formula, space group, system, measured, theory, volume per atom [Å³ per atom]
Sn2Si3C4Ge, Cm, -, -, r2SCAN+rVV10, 14.4
Ti4Ni3P8, #115, -0.8% biaxial strain in the (001) plane, -, PET-OMat-S (machine-learned potential), 13.4
ScTaO4, #15, -, -, PBEsol, 10.9
NiAs-type TiS, -, -1.5% uniaxial strain along [11-20], unstrained TiS (P63/mmc): volume = 15.18 Å³/atom (diffraction), SevenNet-0 (machine-learned potential), 14.8
HfTi2VSi4, #25, at 4 GPa, -, PBEsol, 14.4
HfSiC2, #156, -, -, MACE-MPA-0 (machine-learned potential), 13.2
SnAl2, #180, -, -, PET-OMat-S (machine-learned potential), 21.3
orthorhombic SiSe2, #72, +0.5% biaxial strain in the (100) plane, unstrained SiSe2 (Ibam): volume = 28.28 Å³/atom (diffraction), rev-vdW-DF2, 27.8
MgO, Fm-3m, -, volume = 9.34 Å³/atom (diffraction), revPBE, 9.8
ordered Ta1.5Nb0.5O5, #6, at 10 GPa, -, SevenNet-l3i5+D3(BJ) (machine-learned potential), 13.5
AuCdSn2, #187, -2.4% uniaxial strain along [11-20], -, SevenNet-l3i5 (machine-learned potential), 25.6
InAl5P6, Cm, -, -, PBE, 21.7
Pd5AuSn2, #38, -, -, PET-OMat-S (machine-learned potential), 16.9
ZnSO4, F-43m, -, ZnSO4 (Pnma): volume = 11.48 Å³/atom (diffraction), PBE, 20.3
LaZn, #221, -, volume = 26.37 Å³/atom (diffraction), PBE, 26.6
LaRu3Si2, #191, +1.5% uniaxial strain along [0001], unstrained LaRu3Si2 (P63/m): volume = 16.55 Å³/atom (diffraction), PBE, 16.9
RbGeI3, Pm-3m, at 2 GPa, RbGeI3 (Pm-3m) at ambient pressure: volume = 43.07 Å³/atom (diffraction), r2SCAN, 38.5
Pb2ZrSnS6, #8, -, -, r2SCAN, 27.8
Ti2WRu3, #65, -0.5% uniaxial strain along [100], -, PET-MAD-S 1.6 (machine-learned potential), 14.7
Cs2RbTaS8, #121, -, -, LDA, 26.5
Si3CGe2, #156, +2.25% biaxial strain in the (0001) plane, -, PET-OMat-S (machine-learned potential), 18.4
TaMo3S6Se2, Pm, -, -, PBE+D3(BJ), 18.2
CdMnTe2, #8, +3% uniaxial strain along [100], -, PBE, 34.2
Ga5AlN6, #156, +2.4% biaxial strain in the (0001) plane, -, GFN1-xTB (tight binding), 13.3